Computed values

Crystal, Symmetry, Method, Remark, Result, expt.
CaCu4Sn2, I4/mcm, DFT-r2SCAN, "metallic, and in good metals electrons carry most of the heat", ratio of bulk modulus to shear modulus 2.73; longitudinal speed of sound 4.35 km/s; transverse elastic wave velocity vt 2.16 km/s; average sound speed v_avg 2.42 km/s; characteristic Debye temperature Θ 276 K; minimum lattice thermal conductivity 0.71 W/m·K, -
Ba3Pt2Sb4, C2/m, r2SCAN+rVV10, -, volume-normalised absorption cross-section of a small spherical particle in water over 400–700 nm 15 μm²/μm³; volume-normalised absorption cross-section of a small spherical particle in water over 700–1350 nm 6.6 μm²/μm³, -
barium hydrosulfide, Pnma, DFT-r2SCAN, -, computed minimum direct energy gap 3.82 eV, -
HfNbGa6, P4/mmm, DFT-r2SCAN, -, imaginary part of the interband dielectric function at 3 eV 33; imaginary part of the interband dielectric function at 5 eV 15, -
RbNiVO4, R-3, r2SCAN+U, -, volume 16 A^3/atom, -
K3NiF6, I4/m, r2SCAN+U, -, volume 16 A^3/atom, -
Ra2VSe4, P21/m, r2SCAN+rVV10, -, computed minimum direct energy gap 0.39 eV; computed energy gap including spin-orbit interaction 0.37 eV, -
SrRhF6, P-1, DFT-r2SCAN, -, energy above the ground-state hull 0.0 meV atom⁻¹; energy of cohesion 4.28 eV/atom; density 4.97 g/cm^3, -
Ta4Pt5Ge5, I-4, DFT-r2SCAN, -, average QTAIM atomic volume of Ta 14.3 Å³; average QTAIM atomic volume of Pt 24.2 Å³; average QTAIM atomic volume of Ge 18.3 Å³, -
MgIn4, I4/m, DFT-r2SCAN, -, absolute value of the nuclear quadrupole coupling constant of indium 50.7 MHz; highest pure quadrupole resonance frequency of indium 8.41 MHz, -
FeAs2O6, C2/m, r2SCAN+U, -, rate of change of the band gap with pressure 6.6 meV/GPa; computed volume deformation potential of the band gap aV -0.99 eV; computed hydrostatic deformation potential of the lowest direct gap (dE/d ln V) -1.01 eV; d ln M/d ln V 0.02; B 150 GPa, -
MnIr4, I4/m, r2SCAN+SOC, -, magnetic anisotropy constant K -1.92 MJ/m³; anisotropy energy E_ani -0.84 meV per magnetic atom, -
Ca3Ir4Si4, Immm, DFT-r2SCAN, -, computed energy gap including spin-orbit interaction 0.00 eV, -
Ca3PtIn3Si2, P-62m, DFT-r2SCAN, -, imaginary part of the interband dielectric function at 0.5 eV 4.1; imaginary part of the interband dielectric function at 0.75 eV 12; imaginary part of the interband dielectric function at 1 eV 14; imaginary part of the interband dielectric function at 1.25 eV 22; imaginary part of the interband dielectric function at 1.5 eV 33; imaginary part of the interband dielectric function at 2 eV 24, -
Ni4CuSi, C2/m, DFT-r2SCAN, -, reflectivity (450 nm) 51 %; reflectivity (550 nm) 56 %; reflectivity (633 nm) 63 %; reflectivity (650 nm) 64 %, -
ScZnAlGe2, P3m1, DFT-r2SCAN, -, resistivity–mean free path product along the worst axis 65.9 ×10⁻¹⁶ Ω m², -
Rb3MgH5, I4/mcm, DFT-r2SCAN, -, volume 21 A^3/atom, Rb3MgH5 (P4/ncc): volume = 22.23 Å³/atom (diffraction)
CaMnIrSi2, I-4m2, DFT-HSE06, -, computed energy gap 0.0 eV, -
Y3Zn9Si2, Immm, DFT-r2SCAN, -, imaginary part of the interband dielectric function at 3 eV 17; imaginary part of the interband dielectric function at 5 eV 7.9, -
VCoPdPt, I-4m2, DFT-r2SCAN, -, quadrupole asymmetry parameter for palladium 0.00; absolute value of the nuclear quadrupole coupling constant of palladium 110 MHz; highest pure quadrupole resonance frequency of palladium 33.1 MHz, -
Ti3Ru4Si, R-3m, DFT-r2SCAN, -, imaginary part of the interband dielectric function at 3 eV 33; imaginary part of the interband dielectric function at 5 eV 16, -
HfMoN2, Pnma, DFT-r2SCAN, -, dip position in the reflection spectrum 720 nm; reflectance at the dip minimum 39 %, -
AgNi(SO4)F, P-1, DFT-HSE06, -, computed energy gap 4.8 eV, -
NHS2O4F2, P21, r2SCAN+rVV10, -, average QTAIM atomic volume of N 13.4 Å³; average QTAIM atomic volume of H 2.2 Å³; average QTAIM atomic volume of S 3.9 Å³; average QTAIM atomic volume of O 17.8 Å³; average QTAIM atomic volume of F 14.8 Å³, -
Mg6CuAg5, Cmmm, DFT-r2SCAN, -, volume-normalised absorption cross-section of a small spherical particle in water over 400–700 nm 11 μm²/μm³; volume-normalised absorption cross-section of a small spherical particle in water over 700–1350 nm 3.0 μm²/μm³, -
IrV2S6, P-1, DFT-HSE06, -, computed minimum direct energy gap 1.31 eV; computed energy gap including spin-orbit interaction 1.27 eV, -
V4N3, I4/mmm, DFT-r2SCAN, -, resistivity–mean free path product along the worst axis 17.9 ×10⁻¹⁶ Ω m², -
FrRbAt2O6, Pm, r2SCAN shifted to the HSE06 gap, -, "RI at 589 nm (along c) 2.14; refractive index na at 589 nm 2.25; n (E ∥ b, λ = 589 nm) 2.28", -
NiPt3, I4/mmm, DFT-r2SCAN, -, occupation n_3d per Ni atom 8.7; EF-referenced center of mass of the occupied Ni 3d partial DOS -2.06 eV; occupation n_5d per Pt atom 8.9; EF-referenced center of mass of the occupied Pt 5d partial DOS -3.63 eV, -
Y2Cu2SnSi, P-6m2, DFT-r2SCAN, -, real part of the dielectric constant at a wavelength of 633 nm -6.3; imaginary part of the dielectric function at 633 nm 12, -
Cs4Ni3F10, Cmce, r2SCAN+U, -, ΔHf -2.7 eV/atom, -
Rh5Pt4Ga4, I4/m, DFT-r2SCAN, -, volume-normalised absorption cross-section of a small spherical particle in water over 400–700 nm 14 μm²/μm³; volume-normalised absorption cross-section of a small spherical particle in water over 700–1350 nm 3.7 μm²/μm³, -